Crystal	Space group	Case	Theory	Remark	Result	expt.
Al3BP4	R3m	-	r2SCAN+D3(BJ)	doubtful: it includes the strain energy of another functional's geometry	energy of formation -0.5 eV per atom	-
RbO2Cl	C2/c	-	HSE06	-	lowest optical phonon at the zone centre (negative if imaginary) 25.88 cm⁻¹	-
AsB2P	P-4m2, #115	[100], [001] shear strain component = +4.5%	PBEsol	-	theoretical band gap 0.6 eV	-
AlTe	Fm-3m, #225	-	rev-vdW-DF2	-	energy of formation -0.3 eV per atom	-
Ge8TaV2W	P-1, #2	-	r²SCAN	-	mean distance from W to its 10 nearest neighbours 2.726 Å	-
AgNaS4SnZn	I-4, #82	-	MACE-MPA-0 (machine-learned potential)	-	energy of formation -0.6 eV per atom	-
AlNb2V3	R-3m, #166	(11-20) in-plane biaxial strain of +1.2%	r²SCAN	-	lowest optical phonon at the zone centre (negative if imaginary) 134.2 cm⁻¹	-
B4NbZr	Pmmm, #47	(1,1) superlattice	r²SCAN	-	theoretical band gap 0.0 eV	-
HfSi	Fm-3m, #225	-	PBEsol	-	volume 19 Å³ per atom	HfSi (Pnma): volume = 16.97 Å³/atom (diffraction)
Hg4SSeTe2	I-42m, #121	-	PET-OMAD-S (machine-learned potential)	-	volume 31 Å³ per atom	-
InGaBAlP4	Pm	-	HSE06	-	lattice constant a 6.559 Å; lattice constant b 3.758 Å; lattice constant c 6.644 Å; density 3.737 g/cm³; mean distance to the nearest neighbour 2.202 Å; β of the conventional cell 110.1 °	-
NiAg3	Pm-3m	-	MACE-MPA-0 (machine-learned potential)	-	lowest optical phonon at the zone centre (negative if imaginary) 101.4 cm⁻¹	-
ZrIrAuZn	I-4m2	-	PBEsol	without LO-TO splitting	top optical phonon 224 cm⁻¹	-
AgGaSTe	I212121, #24	in the unit cell of AgInSTe	evGW0@r2SCAN	-	theoretical smallest direct gap 1.172 eV	-
Ca2Ge2NiRh	P-4m2, #115	-	r2SCAN+rVV10	-	density of states within about 0.2 eV of the Fermi level 0.856 states/eV per atom	-
In2Li2SSe4Zn	Cm, #8	-	PET-OMat-S (machine-learned potential)	-	lowest optical phonon at the zone centre (negative if imaginary) 37.56 cm⁻¹	-
NbRh5	Cmmm, #65	+2.4% (001) biaxial strain, out-of-plane dimension fixed	LDA	-	density of states within about 0.2 eV of the Fermi level 0.923 states/eV per atom	-
HfZrS4	P2/m	-1% uniaxial strain along [010]	r2SCAN+rVV10	-	theoretical smallest direct gap 1.262 eV	-
CdGaPSe	R3m, #160	-	GAM	-	bulk modulus 52 GPa	-
AlBiLaO6Ti	R3, #146	-	MACE-MPA-0 (machine-learned potential)	-	lowest optical phonon at the zone centre (negative if imaginary) 80.57 cm⁻¹	-
InAl3P2Sb2	R3m	-	AM05	-	volume 26 Å³ per atom	-
Be2Cd2S3Se	Amm2, #38	-	HSE06	-	theoretical band gap 2.5 eV	-
MgGeN2	R-3m	-3% biaxial strain in the (10-10) plane, other dimensions held	PBEsol	-	energy relative to the unstrained cell 29.13 meV/atom; mean in-plane stress, positive in tension -17.54 GPa	-
CaIrRh3Y	R3m, #160	[0001], [1-100] shear strain component = +1.2%	CHGNet 0.3.0 (machine-learned potential)	-	energy relative to the unstrained cell 0.315 meV/atom; shear stress 0.467 GPa	-
IrCuZnSn	I-4m2	-	HSE06	-	lowest optical phonon at the zone centre (negative if imaginary) 91.45 cm⁻¹	-
CdSnZn2Te4	I-4	-	vdW-DF-cx	-	lowest optical phonon at the zone centre (negative if imaginary) 18.53 cm⁻¹	-
Ca2InPd3	R-3m, #166	-	MACE-MPA-0 (machine-learned potential)	-	lowest optical phonon at the zone centre (negative if imaginary) 59.17 cm⁻¹	-
Al3PAs2	Imm2	-	LDA	-	theoretical smallest direct gap 1.456 eV	-
Pt3STe3Se2	R3	-	r2SCAN+D3(BJ)	-	density 9.698 g/cm³; mean distance to the nearest neighbour 2.559 Å; lattice constant a 6.710 Å; lattice constant c 15.26 Å; mean distance from Se to its 3 nearest neighbours 2.585 Å; mean distance from Te to its 3 nearest neighbours 2.637 Å	-
BiCa2Sb2	Immm, #71	-	HSE06	without LO-TO splitting	top optical phonon 183 cm⁻¹	-
HfSe4W	C2/m, #12	-	r2SCAN+rVV10	-	volume 23 Å³ per atom	-
CaPd2Ti	P4/mmm, #123	-	PBEsol	-	energy of formation -0.6 eV per atom	-